Computed values

r2SCAN run on W3Ta3PtAg (Pmmm) finished: unit cell dimension a = 3.433 Å, length of lattice vector b = 4.417 Å, c-axis lattice parameter = 8.761 Å, density = 17.47 g/cc, mean nearest-neighbour distance = 2.772 Å, minimum distance from Pt to its nearest neighbors = 2.784 Å
PBE run on Hf2Ti2CN3 (Pmm2), biaxially strained by -1.5% in the (010) plane finished: unit cell dimension a = 3.088 Å, length of lattice vector b = 4.486 Å, c-axis lattice parameter = 6.159 Å, density = 9.862 g/cc, mean nearest-neighbour distance = 2.151 Å, minimum distance from C to its nearest neighbors = 2.152 Å
PBE+U run on Co4TiGeO8 (Cm) finished: unit cell dimension a = 10.34 Å, length of lattice vector b = 5.979 Å, c-axis lattice parameter = 5.964 Å, cell angle beta (conventional cell) = 125.1 deg
r2SCAN run on BaSrMn2O6 (P-6m2), ferromagnetically ordered finished: unit cell dimension a = 5.588 Å, c-axis lattice parameter = 4.860 Å, density = 5.442 g/cc, mean nearest-neighbour distance = 2.081 Å
PBE run on Eu3FeO (Pm-3m) finished: unit cell dimension a = 4.940 Å, density = 7.271 g/cc, mean nearest-neighbour distance = 2.674 Å, minimum distance from Eu to its nearest neighbors = 2.470 Å, maximum first-shell Eu–neighbour separation r_max = 2.470 Å
PBEsol run on SnS, 2D form, uniaxially strained by +0.8% along a shortest lattice vector finished: unit cell dimension a = 4.072 Å, length of lattice vector b = 4.076 Å, mean nearest-neighbour distance = 2.556 Å, distance between the outermost atomic planes = 2.824 Å, minimum distance from S to its nearest neighbors = 2.556 Å, maximum first-shell S–neighbour separation r_max = 2.789 Å
rev-vdW-DF2 run on PbO (Pmn21) finished: unit cell dimension a = 3.528 Å, length of lattice vector b = 6.056 Å, density = 9.718 g/cc, mean nearest-neighbour distance = 2.250 Å, minimum distance from O to its nearest neighbors = 2.250 Å; vs observed: PbO (phase not stated): density = 9.53 g/cm³ (specific gravity; yellow lead oxide, sold as litharge)
PBEsol run on Ti4AlC2Sb (P-6m2) finished: unit cell dimension a = 3.118 Å, c-axis lattice parameter = 13.41 Å, density = 5.357 g/cc, mean nearest-neighbour distance = 2.305 Å
PBEsol run on PtPdSe4 (P21/c), biaxially strained by -1% in the (010) plane finished: unit cell dimension a = 5.674 Å, length of lattice vector b = 5.878 Å, c-axis lattice parameter = 7.730 Å, density = 7.954 g/cc, mean nearest-neighbour distance = 2.420 Å, minimum distance from Pd to its nearest neighbors = 2.437 Å
PBE run on Zn2GaAl3O8 (Cm), -3% strain applied along the [001] axis finished: unit cell dimension a = 17.43 Å, length of lattice vector b = 3.176 Å, c-axis lattice parameter = 5.240 Å, density = 4.719 g/cc, mean nearest-neighbour distance = 1.905 Å, minimum distance from Ga to its nearest neighbors = 1.824 Å
PBE run on Pt4SiGe3 (Pm), biaxially strained by -3.6% in the (001) plane finished: unit cell dimension a = 5.338 Å, length of lattice vector b = 3.639 Å, c-axis lattice parameter = 7.520 Å, density = 11.76 g/cc, mean nearest-neighbour distance = 2.454 Å, minimum distance from Si to its nearest neighbors = 2.379 Å
PBE run on Cd4S3Se (Amm2), +1.5% uniaxial strain along [010] finished: unit cell dimension a = 4.244 Å, length of lattice vector b = 8.611 Å, c-axis lattice parameter = 11.87 Å, density = 4.785 g/cc, mean nearest-neighbour distance = 2.587 Å, minimum distance from Cd to its nearest neighbors = 2.571 Å
PBE run on K3NaCu4Mo4N8 (I-4m2) finished: unit cell dimension a = 7.299 Å, c-axis lattice parameter = 12.40 Å, density = 4.475 g/cc, mean nearest-neighbour distance = 2.155 Å, minimum distance from N to its nearest neighbors = 1.957 Å
LDA run on In2GaP3 (P3m1) finished: unit cell dimension a = 4.020 Å, c-axis lattice parameter = 9.885 Å, density = 4.707 g/cc, mean nearest-neighbour distance = 2.428 Å
PBEsol run on Pb2BiTaO6 (Amm2) finished: unit cell dimension a = 8.067 Å, length of lattice vector b = 6.330 Å, c-axis lattice parameter = 6.517 Å, density = 8.985 g/cc, mean nearest-neighbour distance = 2.068 Å, minimum distance from Ta to its nearest neighbors = 1.849 Å
PBE+D3(BJ) run on In2SeS (P-3m1), biaxially strained by +1% in the (0001) plane finished: unit cell dimension a = 3.985 Å, c-axis lattice parameter = 16.28 Å, density = 5.054 g/cc, mean nearest-neighbour distance = 2.601 Å, minimum distance from S to its nearest neighbors = 2.555 Å, maximum first-shell S–neighbour separation r_max = 2.555 Å
PBE run on chalcopyrite CuAlTe2 finished: unit cell dimension a = 6.091 Å, c-axis lattice parameter = 12.11 Å, density = 5.113 g/cc, mean nearest-neighbour distance = 2.617 Å, minimum distance from Al to its nearest neighbors = 2.663 Å, maximum first-shell Al–neighbour separation r_max = 2.663 Å; vs observed: a = 5.976, c = 11.8 Å (chalcopyrite, 298 K), density = 5.47 g/cm³ (chalcopyrite, 298 K)
LDA run on PdAuSn8 (C222), +1.5% strain applied along the [010] axis finished: unit cell dimension a = 6.373 Å, length of lattice vector b = 11.61 Å, c-axis lattice parameter = 6.404 Å, density = 8.779 g/cc, mean nearest-neighbour distance = 2.776 Å, minimum distance from Pd to its nearest neighbors = 2.768 Å
PBE run on AuCuSn2 (P-3m1), -4.5% strain applied along the [1-100] axis finished: unit cell dimension a = 4.198 Å, c-axis lattice parameter = 5.367 Å, density = 9.745 g/cc, mean nearest-neighbour distance = 2.704 Å, minimum distance from Sn to its nearest neighbors = 2.725 Å, maximum first-shell Sn–neighbour separation r_max = 2.873 Å; vs observed: unstrained AuCuSn2 (P-3m1): a = 4.26, c = 5.269 Å (single crystal, X-ray diffraction)
r2SCAN run on TiPtSiGe (Pmc21), +3% biaxial strain in the (001) plane finished: unit cell dimension a = 3.479 Å, length of lattice vector b = 6.670 Å, c-axis lattice parameter = 5.700 Å, density = 8.628 g/cc, mean nearest-neighbour distance = 2.504 Å, minimum distance from Pt to its nearest neighbors = 2.417 Å
PBE+D3(BJ) run on Sb2Te3 (R-3m), under 6 GPa pressure finished: unit cell dimension a = 4.088 Å, c-axis lattice parameter = 29.06 Å, density = 7.421 g/cc, mean nearest-neighbour distance = 2.962 Å, minimum distance from Te to its nearest neighbors = 2.939 Å, maximum first-shell Te–neighbour separation r_max = 3.054 Å; vs observed: Sb2Te3 (tetradymite type, R-3m) at ambient pressure: a = 4.25, c = 30.4 Å (hexagonal axes); Sb2Te3 (tetradymite, R-3m) at ambient pressure: density = 6.44 g/cm³
PBE run on VP2O7 (P21), +2.4% biaxial strain in the (100) plane finished: unit cell dimension a = 4.821 Å, length of lattice vector b = 8.305 Å, c-axis lattice parameter = 7.050 Å, density = 2.742 g/cc, mean nearest-neighbour distance = 1.573 Å, minimum distance from P to its nearest neighbors = 1.515 Å; vs observed: VP2O7 (P21): a = 4.772, b = 7.871, c = 6.862 Å (powder, diffraction, on the paper's own axes)
PBE run on SnSi5C3Ge3 (P3m1), +1% uniaxial strain along [0001] finished: unit cell dimension a = 3.578 Å, c-axis lattice parameter = 18.21 Å, density = 4.218 g/cc, mean nearest-neighbour distance = 2.088 Å, minimum distance from C to its nearest neighbors = 1.898 Å, maximum first-shell C–neighbour separation r_max = 2.139 Å
PBEsol run on CrTaO4 (I41md), biaxially strained by +3% in the (001) plane finished: unit cell dimension a = 6.774 Å, c-axis lattice parameter = 5.848 Å, density = 7.350 g/cc, mean nearest-neighbour distance = 1.954 Å, minimum distance from Cr to its nearest neighbors = 1.973 Å, maximum first-shell Cr–neighbour separation r_max = 2.033 Å